ordered Cd₀.₅Hg₀.₅Se [P4̄m2], point defect Hg_{Cd}[0], supercell of 32 atoms by r²SCAN => calculated E_gap (HOMO-LUMO) 0.074 eV
CaMoO₄ [I4₁/a] by LDA => ρ_calc 4.555 g/cm^3, mean distance to the closest neighbouring atom 1.872 Å, length of lattice vector a 5.135 Å, c 11.06 Å, mean bond length at the Mo site for 4-fold coordination 1.771 Å [measured: density 4.35 g/cm³ (tetragonal, 298 K), a = 5.226, c = 11.43 Å (scheelite, 298 K, X-ray diffraction)]
Cd₃SSe₂ [Cm], point defect V_{Cd}[0] (site 4 of 6), 36-atom cell, μ_i = μ_i(pure element) by vdW-DF (remark: doubtful: it includes the strain energy of another functional's geometry) => E_form 2.7 eV
Mg₄Cu₃AuSn₄ [P4̄3m] by PBE => atomic volume 21 Å^3/atom
CuNbO₃ [R3̄c] by SevenNet-0 (machine-learned potential) => atomic volume 11 Å^3/atom [measured: CuNbO3 (C2/m): volume 13.54 Å³/atom (diffraction)]
(100)-oriented Cd₃F₂Br₄ surface [I4/mmm], 15.8 Å slab by PBEsol => electron affinity 5.3 eV
α-Bi₂SeO₅ [Aem2] by PBE+D3(BJ) => length of lattice vector a 11.39 Å, b lattice parameter 16.42 Å, c 5.524 Å [measured: a = 11.425, b = 16.244, c = 5.487 Å (293 K, diffraction, on the paper's own axes)]
HfNbAlC [P-3m1] by AM05 => DOS within ~0.4 eV of E_F 0.347 states/eV per atom
(100)-oriented ZrNb₃ surface [Cmmm], 11.5 Å slab by PBEsol => surface energy 2.2 J/m2
Ta₅MoN₆ [P3̄1m], point defect Mo_{Ta}[0] (site 2 of 3), supercell of 36 atoms by PBE => DOS within ~0.4 eV of E_F 0.339 states/eV per atom
Bi3SbTe6 [Cm], sheet, 3 layers by PBEsol+D3 (remark: doubtful) => IP 4.9 eV
ScInAl₂O₆ [P3̄m1] by LDA => calculated energy band gap 2.8 eV
HfZrO4 [C2/m], sheet, 2 layers by GLLB-SC => electron effective mass 1.64 m₀
LiFeI₄ [C2/m] by rev-vdW-DF2 => formation energy from the elements -0.7 eV per atom
WZ AlAs by HSE06 => calculated energy band gap 2.4 eV [measured: AlAs (zinc blende, F-43m): band gap 2.2 eV (300 K)]
ordered In₀.₅Al₁.₅O₃ [R3], point defect Oᵢ[0], supercell of 40 atoms by HSE06@PBE => calculated maximum gap around the Fermi energy 4.786 eV, calculated E_gap (HOMO-LUMO) 4.786 eV
TiMo [Pm3̄m], point defect Ta_{Mo}, sublattice concentration 1/16 by PBE (remark: doubtful: it includes the strain energy of another functional's geometry) => substitutional energy 0.2 eV
ordered In₀.₂₅Ga₀.₇₅Se₀.₇₅S₀.₂₅ [P3m1], point defect Hg_{In}, sublattice concentration 1/4 by LDA => calculated maximum gap around the Fermi energy 0.388 eV, calculated E_gap (HOMO-LUMO) 0.000 eV
Pb₃S₂Se [Immm] by HSEsol => calculated smallest direct gap 0.620 eV
W₂MoS₅Se [Cm], atomically thin sheet, N = 2 layers by PBE+D3(BJ) (remark: doubtful) => electron affinity 4.2 eV
ordered SnS₁.₅Se₀.₅ [Ima2], point defect Fe_{Sn} (next to 5 S and 1 Se), sublattice concentration 1/8 by LAK => net spin magnetic moment per cell 2 Bohr magnetons, max. atomic spin moment m_s 2.216 Bohr magnetons
InGa₅Se₆, atomically thin sheet by revPBE (remark: doubtful) => electron affinity 3.4 eV
(001)-oriented θ-Al₂O₃ surface [C2/m], 21.7 Å slab by LDA => IP 6.9 eV
YBi₂SbS₆ [Cm], atomically thin sheet, thickness 1 layer by vdW-DF-C09 (remark: doubtful) => IP 6.0 eV
1T-TiSe₂ [P3̄m1], point defect Bi_{Se}, sublattice concentration 1/18 by LDA => DOS within ~0.4 eV of E_F 0.453 states/eV per atom
(110)-oriented RhAl₃ surface [P4/mmm], 10.1 Å slab by PBEsol => DOS within ~0.2 eV of E_F 0.604 states/eV per atom
4H-SnS₂ [P6₃mc], point defect V_{S}[0] (site 2 of 2), 24-atom supercell, S-rich conditions by optB88-vdW => E_form 1.4 eV
2H-NbS2 [P63/mmc], sheet, 4 layers by r²SCAN => electron work function 6.2 eV
(110)-oriented ordered Mg₀.₇₅Zn₀.₂₅O surface [P4/mmm], 10.6 Å slab by PBE (remark: doubtful: it includes the strain energy of another functional's geometry) => surface energy 0.8 J/m2
ordered LiTa₀.₅Nb₀.₅O₃ [R3̄], point defect Ti_{Nb}, sublattice concentration 1/4 by PBEsol => length of lattice vector a 5.147 Å, c 13.72 Å, average of the 6 shortest interatomic distances from the doping site 1.961 Å, atomic volume change ΔΩ/Ω_0 -0.782 %
Bi₂Te₃, point defect Br_{Te} (3-fold site) in a sheet, dopant: Br, 8.33% by PBEsol (remark: doubtful) => electron work function 4.2 eV
rock-salt CsH [Fm-3m] by WC => atomic volume 31 Å^3/atom [measured: volume 32.40 Å³/atom (diffraction)]